NaH₃N₃C₃O₃Cl (R3m) by r2SCAN meta-GGA → cell volume per atom 13.5 Å^3/atom
CNiV (P-62m) by LDA+SOC → DOS within ~0.2 eV of E_F 0.897 states/eV per atom, highest spin moment of any atom 0.001 μ_B
GaSiIO6 (P312) by SevenNet-l3i5 (machine-learned potential) → lowest zone-center optical phonon frequency (negative if imaginary) -43.66 cm⁻¹
CHfN₂Zr₃ (Imm2) by r2SCAN meta-GGA → electron-phonon coupling strength λ 0.904, electron MFP at 300 K 2.571 nm
VNb (Fd-3m) by AM05 → cell volume per atom 15.4 Å^3/atom
Al₂AsIn₂PSb₂ (Fmm2) by DFT (PBEsol) → E_form -0.18 eV per atom
AuBaIn (P-6m2) by DFT-LDA → lowest zone-center optical phonon frequency (negative if imaginary) 66.81 cm⁻¹
GaGe₂Sb (I-42d) by DFT (PBEsol) → DOS within ~0.2 eV of E_F 0.037 states/eV per atom
EuGe2-type barium disilicide, +5.4% [0001]/[1-100] shear strain by HSE06 hybrid DFT → lowest zone-center optical phonon frequency (negative if imaginary) 110.8 cm⁻¹
CoCuPt (Imm2) by DFT (PBEsol) → DOS within ~0.2 eV of E_F 1.028 states/eV per atom, ⟨v_F⟩ 2.917 10⁵ m/s, spin polarization near E_F -68.00 %, Hill-averaged shear modulus G_H 90.65 GPa, E_VRH 239.6 GPa, highest spin moment of any atom 1.824 μ_B
tetrapalladium sulfide (P-42₁c) by HSE03 → DOS within ~0.2 eV of E_F 0.392 states/eV per atom
AlB2-type chromium diboride by HSE06 hybrid DFT → DOS within ~0.2 eV of E_F 0.172 states/eV per atom, spin polarization near E_F 6.62 %, highest spin moment of any atom 2.477 μ_B; vs experimental value: ordered moment 0.5 μB (hexagonal C32 (AlB2-type), single crystal, for Cr, neutron scattering)
CdHgSe₄Zn₂ (P-42m) by PBEsol+D3(BJ) (remark: doubtful: the gap is so narrow that the bands may be inverted) → m_h* (harmonic average over directions) 0.075 mₑ
In₄NiPd₃ (Im-3m) by r2SCAN meta-GGA → bulk modulus B_0 134 GPa
SSb₂Se₂ (Pnnm) by DFT (PBEsol) → Debye temperature Θ_D from the average sound velocity 222.3 K
Rh2O3(II)-type gallium oxide, +1% uniaxial deformation along [001] by DD-r2SCANH → calculated electronic band gap 5.41 eV; vs experimental value: unstrained Ga2O3 (β, monoclinic): band gap 4.8 eV (approximate)
Zn2AsBr (I-42d) by r2SCAN meta-GGA → a 5.800 Å, lattice parameter c 11.86 Å, crystal density 4.757 g/cm³, average nearest-neighbour interatomic distance 2.452 Å, Br–neighbour distance averaged over the 4 closest atoms 2.726 Å
AsBiGa₂O₈ (Cmmm) by DFT (PBEsol) (remark: doubtful: two programs disagree under PBEsol; without LO-TO splitting) → top zone-centre optical mode 744 cm⁻¹
CoInO4 (P21/c) by DFT-LDA (remark: doubtful: it includes the strain energy of another functional's geometry) → E_form -1.30 eV per atom
Pd₃Pt₂ (I4/mmm) by DFT (PBEsol) → elastic constant C33 285.7 GPa, elastic constant C44 79.02 GPa, ν (Hill average) 0.379, polycrystalline P-wave velocity 4.484 km s⁻¹, transverse sound velocity v_t of the polycrystalline aggregate 1.979 km s⁻¹, Debye temperature Θ_D from the average sound velocity 271.5 K
Al₃BN₂Sb₂ (P3m1) by r2SCAN meta-GGA → cell volume per atom 16.7 Å^3/atom
TlInCd2F4Cl2 (I4mm), at 2 GPa by r2SCAN meta-GGA → lowest zone-center optical phonon frequency (negative if imaginary) 40.71 cm⁻¹, average ε_∞ 3.543, static refractive index n(0) averaged over directions 1.882
Cl₃F (Cmc2₁) by r2SCAN+D3(BJ) (remark: without LO-TO splitting) → top zone-centre optical mode 584 cm⁻¹
RuNi (P4/nmm) by DFT (PBEsol) → ρ_0λ within the basal plane 3.980 10⁻¹⁶ Ω m², out-of-plane (c-axis) ρλ product 6.415 10⁻¹⁶ Ω m²
Ca₂S₂Se₃TeZn₄ (C2) by r2SCAN meta-GGA (remark: without LO-TO splitting) → top zone-centre optical mode 298 cm⁻¹
gadolinium scandate (Pnma), +2% uniaxial deformation along [100] by DFT (PBEsol) → magnetization M 1.40 Bohr magnetons per atom
AlGa₂N₅Sc₂ (R3m) by r2SCAN meta-GGA → low-frequency dielectric constant 47.8
Mg₃Pd₃Zn₂ (Immm) by DFT (PBEsol) → cell volume per atom 15.2 Å^3/atom
B1 zirconium nitride, -3% uniaxial deformation along [111] by DFT (PBEsol) → phonon-induced electrical resistivity parallel to the basal plane at 300 K 10.93 uOhm cm, c-axis resistivity due to electron-phonon scattering at 300 K 10.49 uOhm cm, electron-phonon coupling strength λ 0.659, electron MFP at 300 K 6.523 nm; vs experimental value: unstrained ZrN (Fm-3m): electron–phonon coupling constant 0.6266 (by McMillan's formula); unstrained ZrN (cubic (A1), Fm-3m): resistivity 13.6 μΩ cm; unstrained ZrN (cubic, Fm-3m): resistivity 21.1 μΩ cm
Ga₄HfSb₄Zr₃ (I4mm) by OFR2 → E_form -0.47 eV per atom
Pd₂Ti (I4/mmm), uniaxially strained by +3% along [100], zero transverse strain by HSE06 hybrid DFT → lowest zone-center optical phonon frequency (negative if imaginary) 126.1 cm⁻¹
CdLaLuO₆Si (R3) by r2SCAN meta-GGA → conduction-band effective mass 0.46 mₑ